Simulation summary

crystal; space group; theory; remark; result; measured
FeMg₂AcH₈; P-3m1; DFT (r2SCAN); -; "density 4.89 g/cm³; energy above competing phases 20 meV/atom; cohesive energy 2.93 eV/atom; states at Fermi level 0.16 per eV per atom"; -
EuCaP₂; P-62m; r2SCAN+rVV10; the magnetic order is undecided; magnetic moment 1.74 μB/atom; -
VNb₂S₄; Pc; r2SCAN+rVV10; -; "largest altermagnetic splitting 0.13 eV; mean altermagnetic splitting 0.020 eV; lead of the best altermagnetic order over the best other 0.0 meV per magnetic atom"; -
Mg₃OC₂N₄; P-3m1; DFT (r2SCAN); -; magnetic moment 0.00 μB/atom; -
half-Heusler TiPtSn; F-43m; DFT (r2SCAN); -; volume 19.8 Å³/atom; volume = 19.48 Å³/atom (diffraction)
Li5Hg2As3Se12; P-4; DFT (r2SCAN); -; "density 4.74 g/cm³; energy above competing phases 88 meV/atom; cohesive energy 2.67 eV/atom"; -
Sn₄Pd₅Mn₄; P-4m2; DFT (r2SCAN); -; volume 18.5 Å³/atom; -
MnCdCs₂Cl₆; P4/mmm; r2SCAN+U; -; magnetic moment 0.00 μB/atom; -